Calculated properties

Compound & Space group & System & measured & Theory & Remark & Volume [Å3/atom] \\
\hline
gamma-CuTi-type TiAg & - & +1.6% strain applied along the [110] axis & unstrained TiAg (P4/mmm): volume 17.17 Å³/atom (diffraction) & MACE-MPA-0 (machine-learned potential) & - & 17.6 \\
Ge₂Sb₂O & Cmc2₁ & - & - & LDA & doubtful: it relaxed to a cell whose proportions differ from the given one's by over 8% & 22.8 \\
MgSiO₃ & Ibam & - & MgSiO3 (Pbca): volume 10.42 Å³/atom (diffraction) & PBEsol & - & 14.1 \\
Si5Ge3Sn2 & R3m & - & - & r2SCAN & - & 23.6 \\
ScZrMo₄ & F4̄3m & - & - & r2SCAN & - & 18.1 \\
Y₂SbSe & P4/mmm & - & - & LDA & - & 25.4 \\
magnetite (Fe₃O₄) & - & +3% strain applied along the [001] axis & unstrained Fe3O4 (Fd-3m): volume 10.56 Å³/atom (diffraction) & HSE06 & - & 10.9 \\
ordered Ge₀.₅Si₀.₅C & P6̄m2 & at 1.5 GPa & - & LDA & - & 13.8 \\
Hf₂SnPtSe₈ & P2/m & +2.4% strain applied along the [100] axis & - & HSE06+D3(BJ) & - & 23.4 \\
FrYO2 & P63/mmc & - & - & PET-MAD-S 1.6 (machine-learned potential) & - & 19.6 \\
BeTe & P42/mnm & -2% uniaxial strain along [110] & - & PBEsol & - & 23.0 \\
Ga3AlNAs3 & Pm & +1% biaxial strain in the (001) plane & - & r2SCAN & - & 19.5 \\
RbNaZn2P2 & P-3m1 & - & - & PET-OMat-S (machine-learned potential) & - & 23.7 \\
CuMgAs & P6₃mc & - & CuMgAs (P4/nmm): volume 16.31 Å³/atom (diffraction) & PET-MAD-S 1.6 (machine-learned potential) & - & 19.5 \\
NiAs-type IrSn & P6₃/mmc & - & volume 19.05 Å³/atom (diffraction) & PBEsol & - & 19.2 \\
PoCl & C2/m & - & - & r2SCAN+rVV10 & - & 30.5 \\
WMoIrNi & Pmmm & - & - & PBEsol & - & 13.8 \\
ordered Sn₂.₅Si₁.₅C & R3m & - & - & r2SCAN & - & 20.4 \\
ordered Si₀.₅Sn₀.₂₅Ge₀.₂₅ & Fmm2 & - & - & HSE12s & - & 25.3 \\
La3LuS4F4 & Imm2 & - & - & PBEsol & - & 18.1 \\
NaAlPoTe & Ima2 & - & - & SCAN+rVV10 & - & 29.5 \\
Ag₂Hg₄B₂Se₃S₅ & P1 & - & - & r2SCAN & - & 22.0 \\
CdZnS2 & P-4m2 & at 1.5 GPa & - & rVV10+U & - & 22.3 \\
HfSnSe₂Te₂ & C2/m & +2% (100) biaxial strain & - & HSE06+D3(BJ) & - & 27.4 \\
Co₂NiZnN & P4/mmm & - & - & r2SCAN & - & 10.4 \\
TiSTe & C2/m & - & - & LDA & - & 22.6 \\
SrPb₂SnO & P4/mmm & - & - & PBEsol & - & 25.0 \\
HgZn7S7Se & P3m1 & - & - & PET-OMAD-S (machine-learned potential) & - & 20.2 \\
GaTaO4 & F-43m & - & - & HSE06 & - & 25.0 \\
FeRh₄ & I4/m & - & - & PBEsol & not the ground state & 13.2 \\
Ba₂SnGeO₆ & P2₁ & - & - & MACE-MPA-0 (machine-learned potential) & - & 18.5 \\
Ti2Ge5C7 & R3m & +2.4% biaxial strain in the (0001) plane & - & r2SCAN+D3(BJ)-ATM & - & 12.7 \\